Compound & Space group & Case & Functional & Theoretical band gap E$_{g}$ [eV] & experiment \\
\hline
Nb$_{3}$Se$_{5}$Cl$_{7}$ & P2$_{1}$/m & geometry optimized at the r²SCAN+rVV10 level & TASK & 1.59 & band gap 1.49 eV (monoclinic, 300 K) \\
cotunnite-type SnCl$_{2}$ & Pnma & - & DFT-r2SCAN & 3.42 & band gap 3.9 eV (300 K, diffuse reflectance) \\
B2 CsCl & - & - & revPBE+D3 & 5.29 & band gap 8.3 eV (CsCl type, mostly low-temperature values) \\
Ta3N5 & Cmcm & - & BLYP & 1.29 & - \\
KAl$_{3}$(SO$_{4}$)$_{2}$(OH)$_{6}$ & R-3m & - & MS2 & 6.27 & - \\
1T-PtS$_{2}$ & - & geometry optimized at the r²SCAN+rVV10 level & G₀W₀@r2SCAN & 1.18 & band gap 0.7 eV (powder, quoted from Hulliger) \\
hexagonal P$_{4}$O$_{10}$ & R3c & - & vdW-DF2 & 5.10 & P4O10 (amorphous): optical gap 8.6 eV (UV absorption edge) \\
monoclinic NaSbS$_{2}$ & C2/c & r²SCAN-relaxed geometry & G₀W₀@r2SCAN, plus r2SCAN's shift by spin-orbit coupling & 1.90 & optical gap 1.73 eV (at room temperature, by diffuse reflectance, on a powder) \\
Ce$_{3}$Ga$_{3}$Ge$_{2}$O$_{10}$S$_{3}$ & P-62c & r²SCAN-relaxed geometry & r2SCANh & 2.40 & - \\
Pb$_{2}$MnO$_{4}$ & P-42$_{1}$c & - & PBE0 & 3.14 & - \\
tetragonal CsAuI3 perovskite & I4/mmm & - & optB86b-vdW & 0.37 & optical gap 1.31 eV (distorted perovskite, optical reflectivity) \\
α-As$_{2}$Te$_{3}$ & C2/m & - & PBE+D3 & 0.17 & band gap 1.0 eV (monoclinic, 0 K) \\
PbCuAsS$_{3}$ & Pmn2$_{1}$ & - & RPBE & 0.87 & band gap 1.31 eV (orthorhombic) \\
inverse spinel NiFe2O4 & Imma & on the r2SCAN+U structure & G₀W₀@r2SCAN & 1.89 & - \\
Tl$_{3}$VS$_{4}$ & I-43m & - & DFT-HSE06 & 2.91 & band gap 1.8 eV \\
Cs$_{3}$Nb$_{2}$AsSe$_{11}$ & Cc & - & HSEsol & 1.94 & - \\